r2SCAN predicts that RbCu2Ga3O6 (R-3m) has an E_form of -1.59 eV/atom.

HSE06 predicts that Pb15NiS32 (C2) has an E_form of -0.31 eV/atom.

r2SCAN predicts that CoAlO3 (P2_1/c) has an E_form of -2.30 eV/atom.

r2SCAN predicts that SrO3 (Aea2) has an E_form of -1.51 eV/atom.

r2SCAN+rVV10 gives CaThTe2 (P4/mmm) an E_form of -1.47 eV/atom.

r2SCAN gives ThTcCoSi2 (Cccm) an E_form of -0.73 eV/atom.

Measurements on Y2Cu2O5 (Pna21) find a formation enthalpy of -2.545 eV/atom (powder, 298.15 K). r2SCAN+U+rVV10 gives Y2Cu2O5 (Pna21) an E_form of -2.54 eV/atom.

r2SCAN+rVV10 gives ordered BaHf0.5Ti0.5S3 (P3m1) an E_form of -2.04 eV/atom.

r2SCAN predicts that Mg32TeSe25S6 (R3m) has an E_form of -1.48 eV/atom.

r2SCAN predicts that SrGeN2 (P2_1/c) has an E_form of -0.70 eV/atom.

r2SCAN+U gives Sr3CrO5 (P4/nmm) an E_form of -2.81 eV/atom.

HSE06 predicts that RbGeON (Ima2) has an E_form of -0.86 eV/atom.

r2SCAN+D3 gives K(HNO3)2(NO3) (P1) an E_form of -0.68 eV/atom.

B3LYP predicts that Ba16AcSn15O47F (P1) has an E_form of -2.34 eV/atom.

r2SCAN predicts that RhPb2 (I4/mcm) has an E_form of -0.11 eV/atom.

r2SCAN predicts that Ta2GaN (P6_3/mmc) has an E_form of -0.71 eV/atom.